First-principles data

| crystal | symmetry | case | method | result | measured |
|---|---|---|---|---|---|
| Pb2SSe | P4/nmm | at 1.5 GPa | PBE0@PBE | computed band gap Eg 1.4 eV | PbS0.5Se0.5 (alloy, Fm-3m) at ambient pressure: band gap = 0.33 eV (300 K) |
| Ga₄PAs₃ | #7 | +1% (010) biaxial strain | GGA-PBEsol | maximum first-shell As–neighbour separation r_max 2.475 Å; out-of-plane strain ε⊥ for the (010) orientation -0.522 % | - |
| tantalum tin selenide (TaSnSe₄) | #164 | (0001) plane strained biaxially by +3%, remaining dimensions unchanged | PBE+D3(BJ) | near-Fermi-level density of states (DOS, window half-width ≈ 0.2 eV) 0.403 states/eV per atom; strain energy per atom 18.66 meV/atom; mean in-plane normal stress in the tension-positive convention 4.051 GPa | - |
| Bi₄PO₄I | #12 | - | GGA-PBEsol | computed band gap Eg 0.2 eV | - |